With GGA-PBEsol, we obtain for Mg2Pb3Se3S2 [Imm2, no. 44] (uniaxial [100] strain of -0.75%) a conduction-band effective mass of 0.24 m_0.

Calculations on AgFe2GaTe4 [C2] with HSE yield a max. atomic spin moment ms of 3.524 μ_B.

Calculations on CoAu2Ni2 [I4mm, no. 107] (fixed CoPd2Ni2 cell) with r²SCAN yield a calculated band gap Eg of 0.00 eV.

With GGA-PBEsol, we obtain for CsMnC3N3 [Fm-3m] a unit-cell edge length a of 9.963 Å, a volumetric mass density of 3.572 g cm⁻³ and a mean nearest-neighbor separation of 1.573 Å.

Calculations on Rb2MgMnF6 [P4/mmm, no. 123] with LDA+U (remark: not the ground state) yield a max. atomic spin moment ms of 4.547 μ_B.

With DFT-LDA, we obtain for Sr3Al3Si2SbO14 [P321, no. 150] (+1.5% (0001) biaxial strain) a calculated minimum vertical band gap of 4.030 eV.

Calculations on Ti3Al2Cu [P-3m1, no. 164] with MVS yield an electronic density of states near the Fermi level (within about 0.2 eV) of 0.752 states/eV per atom.

Calculations on InGa2Al3N6 [P3m1, no. 156] (-1.5% (0001) biaxial strain) with GGA-PBEsol (remark: doubtful) yield a static dielectric constant κ of 9.9.

Calculations on Y6Ir4AgAu [I4/mmm, no. 139] with GGA-PBEsol (remark: without LO-TO splitting) yield a maximum zone-center phonon frequency (no LO-TO splitting) of 200 1/cm.

Calculations on CaLaGeSn [Amm2, no. 38] with GGA-PBEsol yield a V/N of 27.7 Å3/atom.

Calculations on Hf2Sn3S6Se4 [P3m1, no. 156] (external pressure of 1 GPa) with r2SCAN+rVV10 yield a directionally averaged hole effective mass (harmonic mean) of 0.337 m_0.

Calculations on Li4CuBr5 [R3m, no. 160] (ε = +2% along [11-20], all other strain components zero) with r²SCAN yield a calculated band gap Eg of 1.98 eV.

With r²SCAN, we obtain for In2BiS [R-3m, no. 166] a bulk modulus of 54 GPa.

With RS-DDH, we obtain for C6H4F4Br2As2 [P-1] a calculated band gap Eg of 4.09 eV.

With EV93, we obtain for Cu6AlGaPtO8 [F-43m, no. 216] a net magnetization of 0.35 μB per atom.

With r2SCAN+rVV10, we obtain for HfSnPt2S8 [P2/m, no. 10] a S-site bond length averaged over the 3 nearest neighbours of 2.478 Å.

Calculations on SrCuTe2 [Cmcm, no. 63] with WC yield an electronic density of states near the Fermi level (within about 0.2 eV) of 0.154 states/eV per atom.

Calculations on Fe2Co3Ga [C2/m, no. 12] with BLYP yield an electronic density of states near the Fermi level (within about 0.2 eV) of 0.815 states/eV per atom, a DOS spin polarization near EF of -50.40 % and a max. atomic spin moment ms of 2.460 μ_B.

Calculations on C8H9NOS [P-1, no. 2] (external pressure of 3 GPa) with r2SCAN+D3(BJ) yield a directionally averaged hole effective mass (harmonic mean) of 2.019 m_0.

Calculations on ScTaPt4Ga2 [P-6m2, no. 187] with GGA-PBEsol yield an electronic density of states near the Fermi level (within about 0.2 eV) of 0.443 states/eV per atom.

With GGA-PBEsol, we obtain for GeSiO4 [Cmmm, no. 65] a static dielectric constant κ of 12.2.

With GFN1-xTB (tight binding), we obtain for ZrSe3 (zirconium triselenide) [Cmcm, no. 63] (external pressure of 1 GPa) a V/N of 21.1 Å3/atom. When ZrSe3 (P21/m) at ambient pressure is measured, the volume is 23.74 Å³/atom (diffraction).

With r2SCAN+D3(BJ), we obtain for C22H24S2 [P-1, no. 2] (external pressure of 1.5 GPa) (remark: doubtful) a directionally averaged hole effective mass (harmonic mean) of 2.139 m_0.

Calculations on Pt3CuGe6 [R-3m, no. 166] (fixed Pt3CuSi6 cell) with r²SCAN yield a mean nearest-neighbor separation of 2.461 Å and a mean distance between the Ge site and its first-shell neighbors of 2.704 Å.